{"formula": "MoNbTi2O8 (molybdenum niobium titanium oxide)", "sg": "C2/m, #12", "case": "at 8 GPa", "xc": "DFT-PBEsol", "V/N [A^3/atom]": 10.5}
{"formula": "TaVSi4 (tantalum vanadium silicide)", "sg": "P2, #3", "case": "+2% biaxial strain parallel to (001)", "xc": "PET-MAD-S 1.6 (machine-learned potential)", "V/N [A^3/atom]": 13.8}
{"formula": "Ba2HgCuO4 (barium mercury copper oxide)", "sg": "P4/mmm, #123", "case": "+2.4% biaxial strain parallel to (100)", "xc": "PET-OMat-S (machine-learned potential)", "V/N [A^3/atom]": 19.6}
{"formula": "CsCl-type caesium iodide", "lab value": "volume = 47.62 Å³/atom (diffraction)", "xc": "DFT-PBEsol", "V/N [A^3/atom]": 43.8}
{"formula": "W3MoTeSe7", "sg": "Pm", "case": "+1.5% biaxial strain in the (001) plane", "xc": "GFN1-xTB (tight binding)", "remark": "doubtful: it relaxed to a cell whose proportions differ from the given one's by over 8%", "V/N [A^3/atom]": 19.6}
{"formula": "zinc telluride (ZnTe)", "sg": "F-43m, #216", "case": "+2% biaxial strain parallel to (001)", "lab value": "unstrained ZnTe (F-43m): volume = 28.22 Å³/atom (diffraction)", "xc": "DFT-r2SCAN", "V/N [A^3/atom]": 29.1}
{"formula": "CdCrV3O10", "sg": "C2/m", "xc": "PBE+U", "V/N [A^3/atom]": 15.5}
{"formula": "Li2NiF5", "sg": "C2/c", "xc": "PBE+U", "V/N [A^3/atom]": 10.4}